* Nb3Ru2N5 (#166): PET-MAD-S 1.6 (machine-learned potential) cell volume per atom 10.2 Å3/atom
* SiGe5N8 (#6), -1.5% biaxial strain in the (001) plane: DFT (PBEsol) cell volume per atom 11.8 Å3/atom
* VNbSe4 (Cmmm), +2% biaxial strain in the (001) plane: DFT-LDA calculated energy gap 0.00 eV
* LiV6O15 (Cm): PBE+U unit-cell parameter a 15.89 angstrom, lattice parameter b 3.667 angstrom, lattice constant c 10.30 angstrom, lattice parameter β (conventional cell) 109.8 degrees
* PtVSi (P63/mmc), +0.75% biaxial strain in the (0001) plane: DFT (PBEsol) cell volume per atom 13.6 Å3/atom
* VNa2Si3O9 (#146): r2SCAN meta-GGA largest local spin magnetic moment μ_spin 1.090 Bohr magnetons
* As2Sr2CaCu2O8 (#139): PBE+D3(BJ) density of states N(E) averaged over approximately E_F ± 0.4 eV 0.184 states/eV per atom
* SnGeS4, 2D sheet, -2% uniaxial strain in its plane, at right angles to a shortest lattice vector: DFT (PBE) transverse in-plane strain ε_trans 0.581 %
* Al4AsP3 (#215): PBE0 calculated energy gap 2.68 eV
* NiPtFe2 (#47), +4.5% biaxial strain in the (010) plane: DFT (PBEsol) magnetic moment per atom 1.67 μ_B/atom
* GeSiO4 (#113): DFT (PBE) cell volume per atom 8.9 Å3/atom
* AlGaIn2S5O (#8), -1.2% uniaxial strain along [010]: SevenNet-l3i5 (machine-learned potential) elastic strain energy 0.847 meV atom⁻¹, uniaxial stress (tension positive) -1.145 GPa
* Bi2O2Se (#139), -0.8% uniaxial strain along [001]: GW (G₀W₀@PBE) calculated min. direct gap 2.053 eV
* orthorhombic PtSi (Pnma), +2% uniaxial strain along [010]: DFT (PBEsol) unit-cell parameter a 5.551 angstrom, lattice parameter b 3.680 angstrom, lattice constant c 5.867 angstrom, ρ_calc 12.37 g/cc, mean distance to the closest neighbouring atom 2.418 angstrom, shortest Pt nearest-neighbour distance 2.418 angstrom; vs experimental value: PtSi (Pnma): a = 5.577 Å (diffraction, on the paper's own axes); unstrained PtSi (MnP type, Pnma): density = 12.394 g/cm³ (X-ray density)
* KAsO2 (#166): SevenNet-0 (machine-learned potential) isotropic shear modulus μ (Hill approximation) 42.61 GPa, E_Hill 110.6 GPa, elastic tensor component C11 179.4 GPa, elastic tensor component C12 71.43 GPa, elastic tensor component C13 53.01 GPa, elastic tensor component C33 126.4 GPa
* NbMoS4 (P-6m2), +1.5% uniaxial strain along [11-20], other dimensions held: PBE+D3(BJ) density of states N(E) averaged over approximately E_F ± 0.2 eV 0.439 states/eV per atom, elastic strain energy 2.216 meV atom⁻¹, uniaxial stress (tension positive) 2.910 GPa
* MoW3Se6Te2 (#156), +1.5% biaxial strain in the (0001) plane, other dimensions held: PBE+D3(BJ) mean distance to the closest neighbouring atom 2.579 angstrom, shortest W nearest-neighbour distance 2.549 angstrom, first-shell W bond distance (max.) 2.716 angstrom
* SnTiS4 (#164), at 3 GPa: HSEsol (remark: doubtful: the step to a band edge, which was taken from another method's bands, may not hold here) calculated min. direct gap 0.990 eV
* SnZrS4, 2D sheet, +0.5% biaxial strain in its plane: MACE-MPA-0 (machine-learned potential) elastic strain energy 0.540 meV atom⁻¹, mean in-plane 2D stress (positive = tensile) 0.427 N/m
* wurtzite CdS (#186), -1% uniaxial strain along [11-20]: DFT (PBEsol) (remark: without LO-TO splitting) highest optical phonon frequency at Γ 297 1/cm; vs experimental value: CdS (F-43m): highest zone-centre phonon = 246 cm⁻¹ (film, 4.1 nm, 100 K, in situ resonant Raman)
* Nb3Hf3CN5 (#10): DFT (PBEsol) Nb-site bond length averaged over the 6 nearest neighbours 2.243 angstrom
* Nb3V3Si2 (#155): DFT (PBEsol) cell volume per atom 14.5 Å3/atom
* ScInN2 (P4/nmm): PET-MAD-S 1.6 (machine-learned potential) cell volume per atom 11.9 Å3/atom
* MgInGaSnN4 (Pm): DFT (PBEsol) calculated energy gap 0.52 eV
* ZrSiO4 (#216), at 1.5 GPa: B3LYP calculated min. direct gap 6.683 eV
* HgCl (#139), +2% biaxial strain in the (100) plane, other dimensions held: r2SCAN meta-GGA electron effective mass m* 0.78 m0
* GaInP2 (#156): DFT (PBEsol) (remark: without LO-TO splitting) highest optical phonon frequency at Γ 353 1/cm; vs experimental value: GaInP2 (alloy, F-43m): highest zone-centre phonon = 372 cm⁻¹ (infrared transmission)
* zinc-blende MgO: r2SCAN+D4 VRH Poisson's ratio 0.324, longitudinal wave velocity of the polycrystalline aggregate 8.383 km/s, S-wave velocity of the polycrystalline material 4.276 km/s, Debye temperature from elastic constants 627.3 K; vs experimental value: MgO (Fm-3m): Debye temperature = 942 K (298 K, from elastic constants, sound velocities); MgO (periclase, Fm-3m): longitudinal speed of sound = 9.68 km/s; MgO (rock salt, Fm-3m): Poisson's ratio = 0.18 (293 K), transverse speed of sound = 6.04 km/s (293 K, Hill average of single-crystal constants, resonance)
* YAs (#225), on the lattice of YSb: DFT (PBE) density of states N(E) averaged over approximately E_F ± 0.2 eV 0.086 states/eV per atom, isotropic shear modulus μ (Hill approximation) 32.07 GPa, E_Hill 72.64 GPa, elastic tensor component C11 67.90 GPa, elastic tensor component C12 15.45 GPa, elastic tensor component C44 36.69 GPa
* B2 AlPd (#221): rSCAN density of states N(E) averaged over approximately E_F ± 0.2 eV 0.304 states/eV per atom, Fermi-surface average of v_F 10.98 10⁵ m/s
* PtSTe (#156), at 1.5 GPa: PBE+D3(BJ) cell volume per atom 19.7 Å3/atom
* In3Ga3WO12 (R3): HSE06@PBE calculated min. direct gap 3.561 eV